DFT results

Q: What does r2SCAN0 give for a neutral Se monovacancy (site 2 of 3) in monoclinic ordered GaSe₀.₇₅S₀.₂₅ in C2/m (32-atom cell)?
A: The theoretical widest gap near the Fermi level is 1.710 eV and the theoretical gap between filled and empty levels is 1.710 eV.

Experimentally, Pb3O4 (P42/mbc) has a band gap of 2.14 eV (red lead).
Q: What does rSCAN give for minium (Pb₃O₄)?
A: The theoretical widest gap near the Fermi level is 1.444 eV and the theoretical gap between filled and empty levels is 1.444 eV.

Experiment gives undoped SiO2 (amorphous, fused silica) a band gap of 9.0 eV (298 K).
Q: What does DSH give for a Fe-for-Si substitution in α-cristobalite SiO₂ in P4₁2₁2 (6.25% Fe) (remark: doubtful)?
A: The theoretical widest gap near the Fermi level is 5.471 eV.

Task: estimate the HSE06 result for a Cl-for-O substitution (site 2 of 3) in orthorhombic Cs₂LiMnO₄ in Cmc2₁ (1 in 16).
Answer: theoretical widest gap near the Fermi level 3.474 eV, theoretical gap between filled and empty levels 3.474 eV, net spin moment of the cell 9 μB and largest spin moment on one atom 2.409 μB

Q: What does r2SCAN+D3(BJ) give for TiSn3S6Se2 in P-3m1?
A: The theoretical widest gap near the Fermi level is 0.631 eV and the theoretical gap between filled and empty levels is 0.631 eV.

When undoped Si (diamond cubic, Fd-3m) is measured, the band gap is 1.1 eV.
Q: What does HSE06 give for neutral He in an interstitial position in monoclinic Si in P2₁/m (36-atom cell)?
A: The theoretical widest gap near the Fermi level is 1.361 eV and the theoretical gap between filled and empty levels is 1.361 eV.

Measurements on LiNbO3 (R3c) find an optical gap of 3.78 eV (ferroelectric, direct, optical absorption).
Task: estimate the HSE06 result for trigonal LiNbO₃.
Answer: theoretical widest gap near the Fermi level 5.026 eV and theoretical gap between filled and empty levels 5.026 eV

Experiment gives Cd0.25Zn0.75O (alloy, P63mc) a band gap of 2.46 eV (film, near-band-edge luminescence).
Q: What does HSE06 give for a Sb-for-Cd substitution in tetragonal ordered Cd₀.₂₅Zn₀.₇₅O in I4̄2m (1 in 4)?
A: The theoretical widest gap near the Fermi level is 1.287 eV and the theoretical gap between filled and empty levels is 0.000 eV.

Task: estimate the HSE06 result for a neutral O vacancy (next to 2 Ti) in Ba3Ti2SnO9 in Cmm2 (30-atom cell).
Answer: theoretical widest gap near the Fermi level 2.562 eV, theoretical gap between filled and empty levels 0.173 eV, net spin moment of the cell 2 μB and largest spin moment on one atom 0.386 μB

Task: estimate the TPSS result for neutral Ar in an interstitial position in monoclinic SrZnB₂O₅ in C2 (27-atom cell).
Answer: theoretical widest gap near the Fermi level 3.887 eV and theoretical gap between filled and empty levels 3.887 eV

Q: What does PBEsol give for a neutral O interstitial in tetragonal Ag₂HgO₄ in I4₁/a (28-atom cell)?
A: The theoretical widest gap near the Fermi level is 0.736 eV and the theoretical gap between filled and empty levels is 0.736 eV.

Q: What does HSE06 give for Cl substituting for O (site 1 of 2) in Mg2FeTaO6 in R3 (16.7% Cl) (remark: not the ground state; doubtful)?
A: The theoretical widest gap near the Fermi level is 3.530 eV.